1. BiAlSe3 (R3c, rhombohedral): PBE0 computed E_gap 2.18 eV
2. PdTe2 (P-3m1), -2% biaxial strain in the (0001) plane: MACE-MPA-0 (machine-learned potential) lowest optical phonon frequency at Γ (imaginary shown as negative) 71.52 cm-1
3. FePSe3 (R-3, rhombohedral), (0001) biaxial strain, ε_∥ = -3.6%, ε_⊥ = 0: PBE+D3(BJ) (remark: doubtful) DOS within ~0.2 eV of E_F 0.321 states/eV per atom, E(ε) − E(0) 33.67 meV atom⁻¹, average in-plane stress (tensile positive) -8.841 GPa
4. VSiC2 (P3m1, trigonal): DFT (PBEsol) atomic volume 10.8 A^3/atom
5. LaBiAl2O6 (P-3m1): DFT (PBEsol) electron band mass 0.46 m₀
6. rutile FeF2: DFT (PBE) Voigt–Reuss–Hill shear modulus 31.64 GPa, Young's modulus E in the Hill approximation 85.51 GPa, maximum atom-resolved spin moment 3.313 μ_B, Voigt-Reuss-Hill Poisson ratio ν_VRH 0.351, longitudinal sound velocity v_l (polycrystalline) 5.760 km/s [measured: ordered moment = 3.93 μB (rutile, single crystal, for Fe, high-energy nonresonant magnetic x-ray diffraction)]
7. WSiC2 (P3m1, trigonal), under biaxial strain of +0.5% in the (0001) plane: DFT-LDA (remark: doubtful: the average over energy may be far from the value at the Fermi level itself, and can even change the other way) DOS within ~0.2 eV of E_F 0.348 states/eV per atom
8. Pb2SnTiO6 (P4/mmm, tetragonal): SevenNet-0 (machine-learned potential) (remark: without LO-TO splitting) maximum zone-center phonon frequency (no LO-TO splitting) 715 cm-1